Sr3Fe2AlO8 [Pmmm] was studied in DFT-r2SCAN, where its maximum atomic magnetic moment μ_max equals 3.30 μ_B, its net magnetization equals 0.00 T, its unsigned degree of spin polarisation at E_F equals 0.0 % and its min(E_non-FM) − E_FM equals -15 meV per magnetic atom.
CeCuSi [P6₃/mmc] was studied in DFT-PBE, where its maximum atomic magnetic moment μ_max equals 0.68 μ_B, its net magnetization equals 0.19 T, its unsigned degree of spin polarisation at E_F equals 79 % and its min(E_non-FM) − E_FM equals 20 meV per magnetic atom. When it is measured, the ordered moment is 1.25 μB (polycrystal, for Ce, 2.5 K, neutron powder diffraction) and the net moment is 0.4 μB/atom (roughly, extrapolated to zero field, at 4.2 K, by high-field magnetisation, on a powder).
Within DFT-r2SCAN, Cs₂OsI₆ [I4/mmm] is found to have a maximum atomic magnetic moment μ_max of 1.35 μ_B and a net magnetization of 0.00 T.
Within r2SCAN+U, Cs7Co7O16 [P-4] is found to have a maximum atomic magnetic moment μ_max of 2.80 μ_B, a net magnetization of 0.16 T and a min(E_non-FM) − E_FM of -338 meV per magnetic atom.
BaLaCr2O6 [P4/mmm] was studied in r2SCAN+U, where its maximum atomic magnetic moment μ_max equals 2.04 μ_B, its net magnetization equals 0.00 T and its min(E_non-FM) − E_FM equals -55 meV per magnetic atom.
Within r2SCAN+rVV10, Au₂TcI₆ [R-3] is found to have a maximum atomic magnetic moment μ_max of 2.15 μ_B, a net magnetization of 0.00 T and a min(E_non-FM) − E_FM of -28 meV per magnetic atom.
Co2WGa [Fm-3m] was studied in DFT-r2SCAN, where its maximum atomic magnetic moment μ_max equals 1.36 μ_B, its net magnetization equals 0.69 T, its unsigned degree of spin polarisation at E_F equals 91 % and its min(E_non-FM) − E_FM equals 75 meV per magnetic atom.
Within DFT-PBE, FeCoSi [P-3m1] is found to have a maximum atomic magnetic moment μ_max of 2.77 μ_B, a net magnetization of 1.03 T, an unsigned degree of spin polarisation at E_F of 9 % and a min(E_non-FM) − E_FM of 32 meV per magnetic atom.
Li₂MnSe₂ [Pmma] was studied in r2SCAN+rVV10, where its maximum atomic magnetic moment μ_max equals 4.12 μ_B, its net magnetization equals 0.00 T and its min(E_non-FM) − E_FM equals -304 meV per magnetic atom.
Within DFT-r2SCAN, Sr₂PtCrO₆ [P2₁/c] is found to have a maximum atomic magnetic moment μ_max of 1.72 μ_B, a net magnetization of 0.20 T and a min(E_non-FM) − E_FM of 4 meV per magnetic atom.
KNp₂O₆ [P4/mmm] was studied in DFT-r2SCAN, where its maximum atomic magnetic moment μ_max equals 1.44 μ_B, its net magnetization equals 0.24 T, its unsigned degree of spin polarisation at E_F equals 100 % and its min(E_non-FM) − E_FM equals 27 meV per magnetic atom.
Within r2SCAN+U+rVV10, Mn ferrite [Cmcm] is found to have a maximum atomic magnetic moment μ_max of 4.12 μ_B, a net magnetization of 0.00 T and a min(E_non-FM) − E_FM of -145 meV per magnetic atom. In experiments on MnFe2O4 (spinel, Fd-3m), the ordered moment is 4.6 μB (for Mn, 4.2 K, tetrahedral A site, neutron diffraction) and the saturation magnetisation is 0.5 T (293 K).
Within r2SCAN+rVV10, Rb₄MnTeCl₄ [Cm] is found to have a maximum atomic magnetic moment μ_max of 4.44 μ_B, a net magnetization of 0.00 T and a min(E_non-FM) − E_FM of -59 meV per magnetic atom.
Within DFT-r2SCAN, Na₂MnSiSe₄ [I-4] is found to have a maximum atomic magnetic moment μ_max of 4.28 μ_B, a net magnetization of 0.00 T and a min(E_non-FM) − E_FM of -8.2 meV per magnetic atom.
Within r2SCAN+U, Rb₂MnO₃ [C2/c] is found to have a maximum atomic magnetic moment μ_max of 2.64 μ_B, a net magnetization of 0.00 T and a min(E_non-FM) − E_FM of -65 meV per magnetic atom.
ThMnFe [Imma] was studied in DFT-r2SCAN, where its maximum atomic magnetic moment μ_max equals 3.33 μ_B, its net magnetization equals 0.00 T, its unsigned degree of spin polarisation at E_F equals 0.0 % and its min(E_non-FM) − E_FM equals -18 meV per magnetic atom.
Ba₂NiCoO₅ [C2] was studied in DFT-r2SCAN, where its maximum atomic magnetic moment μ_max equals 1.52 μ_B, its net magnetization equals 0.00 T and its min(E_non-FM) − E_FM equals -103 meV per magnetic atom.
Within r2SCAN+rVV10, CdRuBr₆ [C2] is found to have a maximum atomic magnetic moment μ_max of 1.33 μ_B, a net magnetization of 0.00 T and a min(E_non-FM) − E_FM of -11.2 meV per magnetic atom.
Within DFT-PBE, KCrOF2 [P4/mmm] is found to have a maximum atomic magnetic moment μ_max of 2.36 μ_B, a net magnetization of 0.53 T, an unsigned degree of spin polarisation at E_F of 100 % and a min(E_non-FM) − E_FM of 75 meV per magnetic atom.
Sr₃Au [R-3] was studied in DFT-r2SCAN, where its maximum atomic magnetic moment μ_max equals 0.01 μ_B, its net magnetization equals 0.02 T, its unsigned degree of spin polarisation at E_F equals 2 % and its min(E_non-FM) − E_FM equals 8 meV per magnetic atom.
KTiBr3 [Pnma] was studied in r2SCAN+rVV10, where its maximum atomic magnetic moment μ_max equals 1.47 μ_B, its net magnetization equals 0.00 T and its min(E_non-FM) − E_FM equals -136 meV per magnetic atom.
Within DFT-PBE, Y₆NiTe₂ [P-62m] is found to have a maximum atomic magnetic moment μ_max of 0.08 μ_B, a net magnetization of 0.05 T, an unsigned degree of spin polarisation at E_F of 17 % and a min(E_non-FM) − E_FM of 2 meV per magnetic atom.
Within DFT-PBE, C15 ZrZn₂ [Fd-3m] is found to have a maximum atomic magnetic moment μ_max of 0.54 μ_B, a net magnetization of 0.20 T, an unsigned degree of spin polarisation at E_F of 42 % and a min(E_non-FM) − E_FM of 30 meV per magnetic atom. In the lab, it shows a saturation magnetisation of 0.04 T.
Li2Co2(SO4)3 [I222] was studied in r2SCAN+U, where its maximum atomic magnetic moment μ_max equals 2.54 μ_B, its net magnetization equals 0.00 T and its min(E_non-FM) − E_FM equals -4 meV per magnetic atom.
Within DFT-r2SCAN, RbMnCrS2 [I-4m2] is found to have a maximum atomic magnetic moment μ_max of 3.83 μ_B and a net magnetization of 0.00 T.
CuNi(OH)2F2 [P21] was studied in r2SCAN+rVV10, where its maximum atomic magnetic moment μ_max equals 1.65 μ_B, its net magnetization equals 0.00 T and its min(E_non-FM) − E_FM equals -34 meV per magnetic atom.
KMnGe [P4/nmm] was studied in DFT-r2SCAN, where its maximum atomic magnetic moment μ_max equals 4.00 μ_B, its net magnetization equals 0.59 T, its unsigned degree of spin polarisation at E_F equals 100 % and its min(E_non-FM) − E_FM equals 9 meV per magnetic atom.
Lu₅Rh₃ [P6₃/mcm] was studied in DFT-r2SCAN (remark: the magnetic order is undecided), where its maximum atomic magnetic moment μ_max equals 0.03 μ_B, its net magnetization equals 0.04 T, its unsigned degree of spin polarisation at E_F equals 10 % and its min(E_non-FM) − E_FM equals 1 meV per magnetic atom.
Within DFT-r2SCAN, Tl₃CrWCl₉ [R3m] is found to have a maximum atomic magnetic moment μ_max of 2.77 μ_B and a net magnetization of 0.19 T.
NiTc₂O₅ [Cc] was studied in r2SCAN+U, where its maximum atomic magnetic moment μ_max equals 1.64 μ_B and its net magnetization equals 0.27 T.
Li3Cr3V2S8 [P-3m1] was studied in DFT-r2SCAN, where its maximum atomic magnetic moment μ_max equals 2.73 μ_B, its net magnetization equals 0.42 T and its min(E_non-FM) − E_FM equals -99 meV per magnetic atom.
Within DFT-r2SCAN, Fe₂CoPdN [P4/mmm] is found to have a maximum atomic magnetic moment μ_max of 2.79 μ_B, a net magnetization of 1.61 T, an unsigned degree of spin polarisation at E_F of 74 % and a min(E_non-FM) − E_FM of 100 meV per magnetic atom.